First-principles data

With mBEEF, we obtain for PbZn3Te4 in P-43m a volume of 33.3 Å³/atom. Calculations on CSi3 in P-6m2 (+1.5% biaxial strain in the (0001) plane) with PET-OMat-S (machine-learned potential) yield a volume of 15.1 Å³/atom. Calculations on RbAsTe2 in R3m with DFT-PBEsol yield a volume of 32.8 Å³/atom. With PET-MAD-S 1.6 (machine-learned potential), we obtain for N2H8AtCl in F-43m (at 6 GPa) a volume of 9.9 Å³/atom. Calculations on Na₂MgH₄ in I4/mmm, no. 139 with WC yield a volume of 12.2 Å³/atom. With MACE-MPA-0 (machine-learned potential), we obtain for CdHg4Se4Te in I-4m2 a volume of 32.1 Å³/atom. Calculations on InAl3P2Bi2 in Cmm2 with PET-MAD-S 1.6 (machine-learned potential) yield a volume of 27.1 Å³/atom. Calculations on Mn2FePb in F-43m with DFT-PBEsol (remark: not the ground state) yield a volume of 14.4 Å³/atom. Calculations on InSb₃SSe₅ in Cm, no. 8 with r2SCAN+D3(BJ) yield a volume of 26.4 Å³/atom. Calculations on MoNi₂ in Fd3̄m, no. 227 with OFR2 yield a volume of 11.8 Å³/atom. When Ti2Ga (P63/mmc) is measured, the volume is 16.15 Å³/atom (diffraction). Calculations on Ti₂Ga in P6₃/mmc, no. 194 with PET-OMAD-S (machine-learned potential) yield a volume of 15.5 Å³/atom. With DFT-r2SCAN, we obtain for FeCoAl2 in Fm-3m (at 15 GPa) a volume of 10.6 Å³/atom. Calculations on LaBiAl₂O₆ in R3, no. 146 (ε_biax = +2% in the (0001) plane) with DFT (LDA) yield a volume of 11.0 Å³/atom. Calculations on Sr₂CaSbCl₃ in P4/mmm, no. 123 with PBEsol+D3 yield a volume of 32.1 Å³/atom. With SevenNet-0 (machine-learned potential), we obtain for Sc₂TiGaO in P4/mmm, no. 123 (remark: doubtful: it relaxed to a cell whose proportions differ from the given one's by over 8%) a volume of 15.8 Å³/atom. With DFT-r2SCAN, we obtain for MgCd3Hg2S6 in P3m1 (+1.6% uniaxial strain along [11-20]) a volume of 25.3 Å³/atom. With SCAN+rVV10, we obtain for D019 Mg₃Y a volume of 24.7 Å³/atom. With PET-MAD-S 1.6 (machine-learned potential), we obtain for ordered In₀.₄Ga₀.₆Sb₀.₂As₀.₈ in R3m, no. 160 a volume of 26.2 Å³/atom. Calculations on Nb2GaP in R-3m with DFT-PBEsol yield a volume of 16.7 Å³/atom. In the lab, unstrained Al4CO4 (Cmc21) shows a volume of 12.46 Å³/atom (diffraction). Calculations on Al4CO4 in Cmc21 (+0.75% uniaxial strain along [001]) with DFT-r2SCAN yield a volume of 12.4 Å³/atom. With DFT-r2SCAN, we obtain for PtAl₄Ge in P4/mmm, no. 123 a volume of 17.8 Å³/atom. Calculations on ordered Ba₀.₅Sr₀.₅Te in R3̄m, no. 166 (+3% [112̄0] uniaxial strain) with DFT-HSE06 yield a volume of 41.0 Å³/atom. With DFT-r2SCAN, we obtain for Zr₃Sc₃Ru₂Au₄ in I4/mmm, no. 139 a volume of 18.7 Å³/atom. With PET-MAD-S 1.6+D3(BJ) (machine-learned potential), we obtain for KBeAs in P6̄m2, no. 187 a volume of 22.1 Å³/atom.